{"formula": "aluminum scandium gallium nitride (Al2Sc3Ga2N7)", "sg": "I4mm", "xc": "MS0", "remark": "doubtful: it includes the strain energy of another functional's geometry", "ΔE_f [eV atom⁻¹]": -1.2}
{"formula": "rubidium cadmium tin telluride (Rb2CdSnTe4)", "sg": "I-42m", "xc": "PET-OMAD-S+D3(BJ) (machine-learned potential)", "atomic volume [Å³ per atom]": 32}
{"formula": "rubidium iron hydride (Rb3FeH6)", "sg": "Fm-3m", "xc": "DFT-PBEsol", "net spin moment [μB/atom]": 0.1}
{"formula": "lithium trisilicate", "sg": "Pbcm", "xc": "rigid-ion Morse (force field)", "atomic volume [Å³ per atom]": 12, "experiment": "volume 11.95 Å³/atom (298 K, diffraction)"}
{"formula": "IrCu", "sg": "Pm-3m", "xc": "hybrid DFT (HSE06)", "single-crystal elastic constant C44 [GPa]": 188.8, "maximum local spin moment [μ_B]": 0.931, "Poisson's ratio (Hill)": 0.357}
{"formula": "C16H11N3", "sg": "P-1", "case": "3 GPa", "xc": "HSE06+D3", "atomic volume [Å³ per atom]": 8, "experiment": "C16H11N3 (P-1) at ambient pressure: volume 9.89 Å³/atom (293 K, diffraction)"}
{"formula": "intermetallic Mo7Co", "sg": "Im-3m", "xc": "r2SCAN+rVV10", "net spin moment [μB/atom]": 0.3}
{"formula": "Mn5Co", "sg": "P-62m", "xc": "hybrid DFT (HSE06)", "density of states N(E) averaged over approximately E_F ± 0.2 eV [states/eV per atom]": 0.604}
{"formula": "manganese bismuth phosphide (Mn6Bi2P)", "sg": "P-62m", "case": "ferromagnetic (0001) planes stacked antiferromagnetically", "xc": "optB88-vdW", "remark": "doubtful: it includes the strain energy of another functional's geometry", "energy referenced to the solution from a ferromagnetic initial guess [meV per Mn atom]": 94.22}
{"formula": "bismuth vanadium oxide (BiVO3)", "sg": "R3c", "xc": "vdW-DF-C09", "net spin moment [μB/atom]": 0.4}
{"formula": "sodium uranate(V)", "sg": "Pm-3m", "xc": "hybrid DFT (HSE06)", "calculated E_g [eV]": 3.4}
{"formula": "Cu2Bi2ZrO4SeS", "sg": "Cmcm", "xc": "DFT (r2SCAN)", "atomic volume [Å³ per atom]": 15}